Simulation summary

formula, space group, system, expt., theory, remark, result
Al6MoNb (010), C2/m, 7.7 Å thick, -, SevenNet-0 (machine-learned potential), -, surface energy 1.36 J/m2
Pd8Fe2Sb, C2/m, -, -, DFT (PBEsol), -, net moment 0.70 μB/atom
FeRbO6I, P312, "neutral I self-interstitial (I_i), periodic cell with 27 atoms", -, hybrid DFT (HSE06), "doubtful: the moment doesn't fit the electron count, so bands are partly filled on this k-mesh", computed widest gap near the Fermi level 0.953 eV; computed gap between filled and empty levels 0.000 eV; net spin moment of the cell 6 μB; largest spin moment on one atom 1.891 μB
AlAg2SrSe4, I222, -, -, PET-OMAD-S (machine-learned potential), -, bulk modulus 49 GPa
Al8Rh2Fe, Immm, -, -, DFT (PBEsol), not the ground state, net moment 0.09 μB/atom
Ag2Cu3Rh4, Imm2, -, -, r2SCAN+rVV10, doubtful: it includes the strain energy of another functional's geometry, energy of formation 0.19 eV/atom
langasite-type Fe3Sr3Si2SbO14, -, "Fe-site Mn (MnFe), substitution level 1/6", -, vdW-DF2, not the ground state, net spin moment of the cell 28.99 μB; largest spin moment on one atom 4.009 μB
FrGaSSe, P-1, "(100) surface, 11.1 Å film", -, hybrid DFT (HSE06), -, ionization energy 5.75 eV
calcium metavanadate (CaV2O6), C2/m, "O-site Se (Se_O) (site 1 of 3), substitution level 1/36", -, hybrid DFT (HSE06), -, substitution energy 3.27 eV
MoTa3 (010), Immm, 4.6 Å thick, -, DFT (PBEsol), -, density of states within about 0.2 eV of the Fermi level 1.196 states/eV per atom
Cu2NiCo (11-20), R3m, 7.4 Å thick, -, hybrid DFT (HSE06), doubtful: it includes the strain energy of another functional's geometry, surface energy 1.49 J/m2
BiRuPb2O6, -, "(001)-oriented slab, with a thickness of about 8 Å, orientation given in the ordered crystal's own axes", -, hybrid DFT (HSE06), not the ground state, largest spin moment on one atom 1.579 μB
Cd2Hg2ZnSe3S2, Cm, -, -, MACE-MPA-0 (machine-learned potential), -, shear modulus (Hill average) 14.97 GPa; Young's modulus (Hill average) 40.42 GPa; highest zone-centre vibration of the computed cell 257.4 cm⁻¹; energy of mixing from Cd2Hg2ZnS5 and Cd2Hg2ZnSe5 in the Cm structure 4.575 meV/atom; Poisson's ratio (Hill average) 0.350; longitudinal speed of sound in a polycrystal 3.287 km/s
chalcopyrite copper aluminum sulfide, -, "Cu-site Hg (HgCu), x_Hg = 10%", -, DFT (PBEsol), -, net spin moment of the cell 0.926 μB; largest spin moment on one atom 0.222 μB
MoTaSe4, Pm, "2D sheet, 1L", -, HSE06+D3(BJ), doubtful: it includes the strain energy of another functional's geometry, energy of formation -0.64 eV/atom
Ti2Zr3N5, I4/mmm, "neutral Zr-site vacancy (VZr) (site 1 of 2), periodic cell with 50 atoms", -, r2SCAN+D3(BJ)-ATM, -, density of states within about 0.4 eV of the Fermi level 0.346 states/eV per atom
Pb2CdSSe2, C2, -, -, DFT (PBEsol), doubtful: it relaxed to a cell whose proportions differ from the given one's by over 8%, hole mass (harmonic mean over directions) 0.239 m_e
D019 InNi3 (0001), -, 6.2 Å thick, "bulk InNi3 (P63/mmc): band gap 0 eV (a metal, no gap)", hybrid DFT (HSE06), -, computed band gap 0.00 eV
Pd7Ca, Fm-3m, -, -, optB88-vdW, -, density of states within about 0.4 eV of the Fermi level 1.160 states/eV per atom
trirutile zinc tantalate, -, "Zn-site Nb (NbZn), substitution level 1/4", -, r2SCAN+rVV10, -, substitution energy 0.03 eV
SrCuMnSe3, Cmcm, "(110) surface, 7.5 Å film", -, DFT (PBEsol), -, work function 4.19 eV
SnMnF6, P-1, "Mn-site Cu (CuMn), substitution level 1/4", -, r2SCAN+rVV10, -, net spin moment of the cell 4 μB; largest spin moment on one atom 4.416 μB
CoMoSi (110), F-43m, 5.8 Å thick, -, DFT (LDA), -, work function 4.77 eV
orthorhombic copper metagermanate, -, "Ge-site Bi (BiGe), x_Bi = 12.5%", -, r2SCAN+D3(BJ), not the ground state, net spin moment of the cell 7 μB; largest spin moment on one atom 0.708 μB
SnGe2SeTe2, Cm, "(010) surface, 6.3 Å film", -, HSE03, "doubtful: the k-mesh, or the interpolation on it, may be too coarse", computed band gap 0.49 eV
Al3Ga2As4Sb, Imm2, "neutral As-on-Al antisite (AsAl) (site 1 of 3), 30-atom cell, chemical potentials of the pure elements", -, r2SCAN+SOC, doubtful: it includes the strain energy of another functional's geometry, defect formation energy 2.65 eV
Ag6CaSr2, -, "(10-10)-oriented slab, ~7 Å slab cut parallel to {11-20} of the hexagonal parent structure, with Au occupying the outermost Ag sites", -, HSEsol, "doubtful: the k-mesh, or the interpolation on it, may be too coarse", work function 3.40 eV
Al3CoNb2, -, "(10-10)-oriented slab, with a thickness of about 13 Å, orientation given in the ordered crystal's own axes", -, DFT (r2SCAN), -, work function 3.96 eV
Pt2Rh5, I4/mmm, -, -, DFT (PBEsol), without LO-TO splitting, top optical phonon 239 cm-1
CuSr2Ge2 (010), C2/m, 8.7 Å thick, -, DFT (PBEsol), -, surface energy 0.90 J/m2
Bi3AgO4Br2, Amm2, "neutral Br-site vacancy (VBr) (20-fold site), 30-atom cell, chemical potentials of the pure elements", -, hybrid DFT (HSE06), doubtful: it includes the strain energy of another functional's geometry, defect formation energy 3.06 eV
CaTaNO2, I4/mcm, "(100) surface, 5.4 Å film", -, DFT (r2SCAN), -, electron affinity 2.42 eV